First-principles data

Formula  Symmetry  Method  Result  observed
MnFe2O4  R3m  r2SCAN+U  average volume per atom 11 Å^3/atom  MnFe2O4 (Fd-3m): volume 10.96 Å³/atom (diffraction)
CeFeRh₆  P4/mmm  r²SCAN  E_form -0.3 eV/atom  -
H₂MgO₅P₂  Pm  GGA-PBE  calculated bandgap energy 5.9 eV  -
CaMn₂O₄  Fdd2  r²SCAN  E_form -2.5 eV/atom  -
Al₃Ti₅Zr₄  P6̄m2  r²SCAN  calculated density 5.02 g cm⁻³; signed distance to the hull of all other phases (positive above) 77 meV/atom; cohesive energy per atom 4.97 eV/atom; DOS at E_F 0.83 per eV per atom  -
Ru₂Si₂Y  I4/mmm  GGA-PBE  calculated density 6.89 g cm⁻³; signed distance to the hull of all other phases (positive above) -152 meV/atom; cohesive energy per atom 6.26 eV/atom; DOS at E_F 0.48 per eV per atom  -
alpha-MoSi₂  I4/mmm  GGA-PBE  bulk modulus K 206 GPa  bulk modulus 193.5 GPa (tetragonal, sample density 6.041 g/cm3, about 97% dense)
BiCs₃  P6₃/mmc  GGA-PBE  calculated density 4.13 g cm⁻³; signed distance to the hull of all other phases (positive above) -72 meV/atom; cohesive energy per atom 1.52 eV/atom; DOS at E_F 0.08 per eV per atom  BiCs3 (cubic, Fd-3m): density 5.01 g/cm³ (calculated density)
Cu₅LuS₄  C2/m  r²SCAN  E_form -0.7 eV/atom  -
KNi2F6  I-4m2  HSE  maximum local magnetic moment 2.25 μ_B; saturation magnetic polarisation J_s 0.00 T  -
BaF₆Ti  R3̄m  HSE  E_form -3.8 eV/atom  -
La2HfSe5  Pnma  HSE  calculated bandgap energy 1.4 eV  -